Benchmark for TbMg2 Laves phase

Volume. Calculations give 26.1 Å³/atom with DFT-PBE and 25.98 Å³/atom with DFT-r2SCAN. In the lab it is 26.26 Å³/atom (diffraction).